We ran PET-OMAD-S (machine-learned potential) on Ag2GeSbS4 (Pmn21) and found that its GH is 13.15 GPa, its Young's modulus (Voigt–Reuss–Hill average) is 35.82 GPa, its Poisson's ratio (Hill) is 0.362, its longitudinal sound speed in the polycrystalline material is 3.464 km/s, its transverse elastic wave velocity in the polycrystal is 1.613 km/s and its Debye temperature ΘD from the average sound velocity is 192.7 K.

We ran r²SCANh on Na substituting for Ta (next to 4 N and 2 O) in TaNO (C2/m) (1 in 16) (remark: doubtful: the cell isn't fully relaxed) and found that its calculated widest gap in the density of states around EF is 2.158 eV and its calculated energy gap between occupied and unoccupied states is 2.158 eV. Measurements on undoped TaNO (C2/m) find a band gap of 2.03 eV (powder, optical).

When the (100) surface plane of RuO2 (C2/m) (6.9 Å slab) is calculated with r2SCAN, the work function is 5.78 eV. Experiment gives RuO2 (P42/mnm) a work function of 4.9 eV.

We ran r2SCAN on the (11-20) surface plane of Sn4CuAu2Co (P3m1) (6.2 Å slab) and found that its mean nearest-neighbour (NN) spacing is 2.590 Å, its film thickness t from the outermost nuclear positions is 4.242 Å and its minimum atomic pair distance r_min is 2.446 Å.